Calculated properties

Calculations on BiZn$_4$Sb$_7$O$_{16}$ in P1 with r2SCAN+rVV10 with the gap of HSE06, with independent particles yield a film k at 193 nm of 1.13 and an index of refraction of the film at 193 nm of 2.13.

Calculations on KNaLi$_2$Mg$_2$Si$_2$S$_8$ in Pca2$_1$ with r2SCAN+rVV10 yield a net magnetization of 0.00 Bohr magnetons per atom.

Calculations on Ag$_3$PSe$_4$ in Pmn2$_1$ with HSE06 yield a V/N of 25.3 Å³/atom.

With r2SCAN, we obtain for La$_5$Rh$_3$ in I$\bar{4}$ a compression modulus of 49 GPa.

With r2SCAN, we obtain for Li$_2$Cd$_3$SiTe$_3$S$_3$ in P1 a shear modulus of 17 GPa and a Young's modulus of elasticity of 44 GPa.

With r2SCAN+rVV10, for the best-conducting or the mean polarisation, we obtain for Cu3ZnTe4 in I-42m a lowest plasmon energy for the electric field along the most conductive direction or averaged over directions of 2.30 eV.

With r2SCAN, we obtain for LiBeAs in P4/nmm (temperature: 300) a κ$_L$ along the highest-κ direction at 300 K (r2SCAN, BTE) of 10.56 W/mK, an average LTC at 300 K excluding isotope scattering, from r2SCAN Boltzmann transport calculations of 8.65 W/mK, a four-phonon contribution to the total scattering rate of heat-carrying phonons at 300 K (BTE, r2SCAN) of 9.4 %, a MFP below which phonons contribute 50% of κ$_{lat}$ at 300 K (r²SCAN, BTE) of 18.9 nm, a lattice contribution to the thermal conductivity along a at 300 K (Boltzmann transport, r2SCAN functional) of 10.56 W/mK and a lattice contribution to the thermal conductivity along b at 300 K (Boltzmann transport, r2SCAN meta-GGA) of 10.56 W/mK.

With optB86b-vdW, we obtain for PtSiS in P2$_1$3 a net magnetization of 0.00 Bohr magnetons per atom.

With r2SCAN, we obtain for antifluorite Li$_2$O a Young's modulus of elasticity of 176 GPa. When it is measured, the Young's modulus is 140 GPa (ceramic).

Calculations on ThTc$_2$ in P6$_3$/mmc (non-spin-polarized) with r2SCAN yield a density of 12.26 g/cc, a cohesive energy per atom of 6.28 eV per atom and a DOS at the Fermi level of 0.735 per eV per atom.

With r2SCAN+rVV10, we obtain for NaMgSb in P4/nmm a shear modulus of 18 GPa and a Young's modulus of elasticity of 46 GPa.

With HSE06, we obtain for YAuTe$_2$ in P3m1 a formation energy of -1.01 eV per atom.

Calculations on Ga$_2$SiS in I$\bar{4}$2d (temperature: 300, mass of: S, mass: 14.0) with Boltzmann equation in r2SCAN, with S's mass set to 14 yield a Tr(κ$_{ph}$)/3 at T = 300 K from the phonon Boltzmann equation at the r2SCAN level, with one atomic species assigned a different mass of 15.02 W/mK, a phonon thermal conductivity κ$_{ph}$ in the highest-κ direction at 300 K, from the Boltzmann equation with r2SCAN and a modified mass for one element of 15.49 W/mK, a κ$_{lat}$ along the lowest-conductivity axis (T = 300 K, BTE, r²SCAN, mass of one atomic species changed) of 14.78 W/mK, a lattice thermal conductivity anisotropy κ$_{max}$/κ$_{min}$ at 300 K with one element's mass changed (BTE, r2SCAN) of 1.05, a mean phonon thermal conductivity of the isotopically pure crystal at 300 K from the Boltzmann transport equation in r2SCAN, with the mass of one element altered of 15.42 W/mK and an average phonon linewidth-to-frequency ratio at 300 K from the r2SCAN Boltzmann transport equation with the mass of one element modified of 0.76 %.

Calculations on the (11-23) surface of Y3Ta3OsIr4PtSb6 in P-62m with r2SCAN yield a γ$_{surf}$ of 1.12 J/m2.

Calculations on CdGaSbS in Pmn21 (wavelength: 530, thickness: 600, diameter: 10, bias: 0.5, gap: HSE06, bands: semilocal, shift: 0.37) with a photodiode's simulation (drift-diffusion from r2SCAN+rVV10 and HSE06, with an input set by hand) (remark: with an input set by hand) yield a photodiode f$_{3dB}$ of 70.49 GHz, a quantum efficiency η at λ = 530 nm of 89 %, a bandwidth-efficiency product (BEP) of 62.97 GHz and a saturation photocurrent density of 10880.7 A/cm².

With the Bethe-Salpeter equation (on r2SCAN's bands, from G0W0's gap), we obtain for In$_4$Ge(PF$_6$)$_4$Cl$_2$ in C2 (gap: G0W0) a calculated E$_{opt}$ (lowest bright exciton, QP gap from G0W0) of 5.83 eV.

Calculations on 4H-SnS$_2$ with HSE06+D3 yield a calculated minimum direct energy gap of 2.37 eV, a calculated E$_g$^SOC of 2.00 eV, a density of 4.64 g/cc and an energy relative to competing phases of -81 meV/atom. In experiments on SnS2 (P63mc), the band gap is 2.22 eV (4-layer polytype, optical absorption). In experiments on SnS2 (CdI2 type, P-3m1), the smallest direct gap is 2.88 eV (single crystal, forbidden direct transitions, optical absorption). In experiments on SnS2 (berndtite, P-3m1), the density is 4.5 g/cm³ (synthetic).

With Boltzmann equation in the hybrid HSE06, we obtain for AlMoO$_3$ in R3c (temperature: 300) (remark: without scattering by spins) an average lattice thermal conductivity at 300 K from the Boltzmann transport equation (HSE06) of 11.61 W/mK, a lowest directional lattice thermal conductivity at 300 K from the Boltzmann transport equation with HSE06 of 10.81 W/mK and a max-to-min anisotropy ratio of the phonon thermal conductivity at 300 K from HSE06 BTE calculations of 1.22.

With r2SCAN, we obtain for AgCuO$_2$ in C2/m a density of 7.03 g/cc, an energy relative to competing phases of 28 meV/atom, a cohesive energy per atom of 3.59 eV per atom and a DOS at the Fermi level of 0.15 per eV per atom.

With r2SCAN, we obtain for ullmannite-type IrSbSe in P2$_1$3 a V/N of 20.1 Å³/atom.

Calculations on Ba$_2$PtTiO$_6$ in Fm$\bar{3}$m with r2SCAN yield a compression modulus of 180 GPa.

Calculations on the (113) surface of LiNiPdSb in P4/nmm (no spin) with r2SCAN yield a WF of 4.09 eV.

With r2SCAN, we obtain for the (112) surface of Na$_4$Ag$_2$O in I4/mmm a γ$_{surf}$ of 0.33 J/m2.

Calculations on TiCuAu3 in Cm with r2SCAN yield a current spin polarization (I$_{maj}$ − I$_{min}$)/(I$_{maj}$ + I$_{min}$) of 0.00 %, a ħω_p (minimum over directions) of 2.15 eV, an intraband plasma frequency maximised over crystal directions of 3.34 eV, a ρ × λ of 26.0 10⁻¹⁶ Ω m², a (ρλ)_min (best transport axis) of 16.2 10⁻¹⁶ Ω m² and a resistivity–mean free path product along the least favorable axis of 43.5 10⁻¹⁶ Ω m².